Simulation summary

| Compound | Space group | System | lab value | Functional | Result |
|---|---|---|---|---|---|
| Al3RhRu3Nb | #38 | - | - | OFR2 | V/N 13.8 Å³/atom |
| barium zirconate (BaZrO3) | #167 | - | BaZrO3 (Pm-3m): volume = 14.73 Å³/atom (diffraction) | PBEsol | V/N 14.6 Å³/atom |
| Rb2SO2F4 | #139 | - | - | SevenNet-0 (machine-learned potential) | ΔHf -1.99 eV atom⁻¹ |
| PdRb2F3Cl | #38 | - | - | LC-ωPBE | calculated min. direct gap 9.435 eV |
| alpha-oxygen | - | under 4.5 GPa | - | HSE06+D3(BJ) | highest spin magnetic moment among all atomic sites 0.830 Bohr magnetons |
| InPbTe | R-3m | - | - | rVV10 | density of electronic states g(E) within roughly 0.2 eV on either side of the Fermi level 0.244 states/eV per atom; modulus of rigidity (Hill average) 7.81 GPa; VRH-averaged elastic modulus E 21.13 GPa; C11 32.78 GPa; C12 17.38 GPa; C13 19.37 GPa |
| K3SbTe4 | I-43m | - | - | SCAN+rVV10 | electron effective mass 0.40 m₀ |
| Ga7P2N4Sb | #160 | - | - | PBEsol | ΔHf -0.18 eV atom⁻¹ |
| In2AlGaAs2Sb2 | Pm | - | - | HSE06 | ΔHf -0.31 eV atom⁻¹ |
| AlGaIn5AsSb6 | #8 | - | - | r2SCAN | ΔHf -0.25 eV atom⁻¹ |
| Ga3InZn2O8 | #166 | - | - | r2SCAN | cell parameter a 5.946 Å; lattice parameter c 14.96 Å; crystallographic density Dx 6.339 g/cm³; average nearest-neighbor distance 2.000 Å |
| W4Nb3Mo | Cm | - | - | PBEsol | density of electronic states g(E) within roughly 0.2 eV on either side of the Fermi level 0.465 states/eV per atom |